{"compound": "BiSbTe3", "space_group": "P2/m", "method": "r2SCAN+rVV10", "remark": "doubtful: it includes the strain energy of another functional's geometry", "formation energy [eV/atom]": -0.2}
{"compound": "seifertite (SiO2)", "space_group": "Pbcn", "method": "r2SCAN meta-GGA", "formation energy [eV/atom]": -2.8, "expt.": "SiO2 (alpha quartz, P3121): formation enthalpy -910.94 kJ/mol"}
{"compound": "FRb", "space_group": "Fm-3m", "method": "DFT-LDA", "formation energy [eV/atom]": -2.8, "expt.": "formation enthalpy -557.7 kJ/mol, or -2.89 eV/atom (B1, 298.15 K)"}
{"compound": "AuHf3TiZn", "space_group": "Cm", "method": "PET-OMat-S (machine-learned potential)", "formation energy [eV/atom]": -0.3}
{"compound": "BiC6P2V3", "system": "ultrathin sheet", "method": "DFT (PBEsol)", "formation energy [eV/atom]": 0.6}
{"compound": "BrPTi", "space_group": "P3m1", "system": "ultrathin sheet, 1L", "method": "r2SCAN+D3(BJ)", "formation energy [eV/atom]": -0.9}
{"compound": "Zn5HgS6", "space_group": "Pm", "method": "DFT (PBEsol)", "formation energy [eV/atom]": -0.7}
{"compound": "monoclinic Ag2CO3", "method": "DFT (PBEsol)", "formation energy [eV/atom]": -0.8, "expt.": "formation enthalpy -505.8 kJ/mol (powder, 298 K, standard thermochemical value)"}
{"compound": "Ge3SSeTe", "space_group": "P3m1", "method": "DFT-LDA", "remark": "doubtful: it includes the strain energy of another functional's geometry", "formation energy [eV/atom]": -0.2}
{"compound": "Mg3S2Te", "space_group": "P31m", "method": "PET-MAD-S 1.6 (machine-learned potential)", "formation energy [eV/atom]": -1.4}
{"compound": "BaSrZrTiO6", "space_group": "Pmmm", "method": "MACE-MPA-0+D3(BJ) (machine-learned potential)", "formation energy [eV/atom]": -3.4}
{"compound": "Bi2Ge2Te5", "space_group": "Cm", "method": "DFT (PBE)", "remark": "doubtful: it includes the strain energy of another functional's geometry", "formation energy [eV/atom]": -0.1, "expt.": "Bi2Ge2Te5 (P-3m1): formation enthalpy -210 kJ/mol (powder, 298 K, EMF of concentration cells)"}
{"compound": "B4ThW", "space_group": "Cmmm", "method": "r2SCAN meta-GGA", "formation energy [eV/atom]": -0.6}
{"compound": "HfO6Sr2Zr", "space_group": "Pmna", "method": "DFT (PBE)", "remark": "doubtful: it includes the strain energy of another functional's geometry", "formation energy [eV/atom]": -3.3}
{"compound": "H6LaO6Y", "space_group": "P-6", "method": "DFT-LDA", "formation energy [eV/atom]": -2.2}
{"compound": "Ta2NbC3", "space_group": "P-3m1", "method": "DFT (PBEsol)", "formation energy [eV/atom]": -0.7}